DFT results

According to GGA-PBEsol, BaBiAsO6 [#149] has a V/N of 15.4 Å³ per atom. At the r²SCAN level, RbAgBr2 [#166] shows a V/N of 31.3 Å³ per atom. At the MACE-MPA-0 (machine-learned potential) level, NbO2 [#205] shows a V/N of 11.2 Å³ per atom. Measurements on NbO2 (I41/a) find a volume of 11.72 Å³/atom (diffraction). At the rVV10 level, ScBi3Se6 [#160] (remark: without LO-TO splitting) shows a maximum zone-center phonon frequency (no LO-TO splitting) of 233 cm-1. At the DFT-LDA level, ordered Cd0.5Hg0.5S0.875Se0.125 [#156] shows a calculated E_g of 0.00 eV. According to r²SCAN, Ga3SnCN3 [#6] (remark: doubtful) has a direction-averaged optical dielectric constant of 6.514. According to r²SCAN, ScNbO4 [#15] has an ε_s of 28.6. According to GGA-PBEsol, Rb2FCl [R-3m] (on the lattice of Cs2FCl) has a calculated minimum direct band gap of 4.422 eV.